First-principles data

| formula | space group | system | method | remark | result | experimental value |
|---|---|---|---|---|---|---|
| InKO6Te2 | #62 | r2SCAN-optimized structure | r2SCANh | - | theoretical band gap 4.02 eV | - |
| stannite-type CdCu2Se4Sn | - | - | r2SCAN meta-GGA | - | lattice constant a 5.848 Å; lattice constant c 11.473 Å | a = 5.826 Å (tetragonal) |
| Cu2Y | #74 | - | HSEsol | - | isotropic shear modulus 17.2 GPa; isotropic Young's modulus 48.3 GPa; isotropic Poisson's ratio 0.407; elastic constant C11 135 GPa; elastic constant C12 55.7 GPa; elastic constant C13 83.5 GPa | - |
| chalcopyrite AgInSe2 | - | - | PBE+D3 | - | volume 27.8 Å³/atom | volume 27.00 Å³/atom (diffraction) |
| half-Heusler HfPtSn | - | - | HSE06+D3 | - | volume 20.4 Å³/atom | volume 20.94 Å³/atom (diffraction) |
| H2O2Sr | #62 | - | rVV10 | - | theoretical band gap 3.83 eV | - |
| Ba2EuSbO6 | Fm-3m | on the r2SCAN structure | HSE06 hybrid DFT | on the structure from r²SCAN, of the electrons alone, at long wavelengths | refractive index 1.97; birefringence 0.000 | - |
| EuZnGeS4 | Fddd | - | revPBE | in its own antiferromagnetic order | magnetic moment 0.00 μB/atom | - |